| Crystal | Space group | System | Functional | Remark | Result | measured |
|---|---|---|---|---|---|---|
| CuAlSTe | Cc | +3% biaxial strain in the (001) plane | evGW@r²SCAN | - | computed bandgap energy 2.1 eV | - |
| Ti3NiPd2Ge3 | Amm2, No. 38 | - | r²SCAN | - | volumetric mass density 7.825 g cm⁻³; average nearest-neighbor distance 2.481 Å; cell length a 3.726 Å; b lattice parameter 11.31 Å; cell length c 6.376 Å; mean bond length at the Pd site for 4-fold coordination 2.514 Å | - |
| AlVW | P3m1 | - | GGA-PBEsol | - | Debye characteristic temperature from elastic data 410.1 K | - |
| AgInSe2 (silver indium selenide) | P3m1, No. 156 | - | r²SCAN | without LO-TO splitting | highest-frequency Γ mode without LO–TO splitting 223 cm⁻¹ | AgInSe2 (I-42d): highest zone-centre phonon = 219 cm⁻¹ (single crystal, polarised far-infrared reflectivity at room temperature) |
| Y3LuAl4 | Im-3m, No. 229 | - | r²SCAN+SOC | - | computed bandgap energy 0.0 eV | - |
| Ti4Cu | I4/m, No. 87 | - | r²SCAN+rVV10 | - | DOS within ~0.2 eV of EF 1.432 states/eV per atom | - |
| Hf5BN4 | I4/m, No. 87 | - | HSEsol | - | DOS within ~0.2 eV of EF 0.209 states/eV per atom | - |
| HfSSe | P3m1, No. 156 | P = 2 GPa | HSE06+D3(BJ) | - | computed bandgap energy 0.7 eV | - |
| VIr | Pm-3m, No. 221 | - | PET-OMat-S (machine-learned potential) | without LO-TO splitting | highest-frequency Γ mode without LO–TO splitting 115 cm⁻¹ | - |
| CaRu2As2 | I4/mmm | - | PET-OMat-S (machine-learned potential) | - | enthalpy of formation -0.6 eV atom⁻¹ | - |
| SrPtAgGe2 | I-4m2, No. 119 | - | r²SCAN | - | atomic volume 21 A^3/atom | - |
| Hg2Mg4SeTe5 | P3m1, No. 156 | -1.6% uniaxial deformation along [11-20] | HSE | - | computed bandgap energy 0.7 eV | - |
| Y2CS | R3m | -2.25% biaxial strain in the (11-20) plane | r²SCAN | - | strain perpendicular to the (11-20) plane 1.380 % | - |
| GaB2As2Sb | P3m1, No. 156 | - | HSE | doubtful | CBM effective mass 0.19 mₑ | - |
| akimotoite (MgSiO3) | R-3 | - | rev-vdW-DF2 | - | atomic volume 9 A^3/atom | volume = 8.75 Å³/atom (diffraction) |
| InTe (indium monotelluride) | C2/m, No. 12 | with the lattice vectors of InSe | r²SCAN+D3(BJ) | without LO-TO splitting | highest-frequency Γ mode without LO–TO splitting 234 cm⁻¹ | - |